First-principles data

| Formula | Symmetry | Case | Theory | Result | expt. |
|---|---|---|---|---|---|
| BiCu4Al7O16 | P2/m | - | r2SCAN+U | magnetic moment per atom 0.0 μ_B/atom | - |
| InMg3(0001) | No. 166 | - | r2SCAN+rVV10 | work function Φ 3.8 eV | - |
| Rh2InAl | P4/mmm | - | r2SCAN | minimum site-exchange energy of two unlike atoms 0.77 eV | - |
| HgGa4P4Se | R3m | (11-23) surface | r2SCAN+rVV10 | surface energy 0.9 J m⁻² | - |
| Ge3O9Tl2Zr | No. 176 | - | HSE06 | calculated band-gap energy 4.4 eV | - |
| BMoSi | No. 63 | - | r2SCAN | ρ 6.82 g/cm³; decomposition energy (negative if stable) 164 meV per atom; density of states at the Fermi level 0.40 per eV per atom | - |
| TaGe38Sb7I8 | R3 | - | HSEsol | calculated band-gap energy 1.3 eV | - |
| ZrSbSe | Immm | neutral Zr vacancy | r2SCAN+rVV10 | vacancy-induced change in total magnetic moment 0.00 μB | - |
| columbite-(Fe) (FeNb2O6) | - | - | r2SCAN | atomic volume 11 Å^3/atom | volume = 11.47 Å³/atom (diffraction) |
| MoTc2Ti | No. 225 | - | r2SCAN | elastic shear modulus 128 GPa; elastic modulus (E) 331 GPa | - |
| Br24Cl12CrCs12Pb11 | No. 2 | - | r2SCAN | elastic shear modulus 8 GPa; elastic modulus (E) 20 GPa | - |
| AlCuTi | No. 38 | - | r2SCAN | E_form -0.4 eV per atom | - |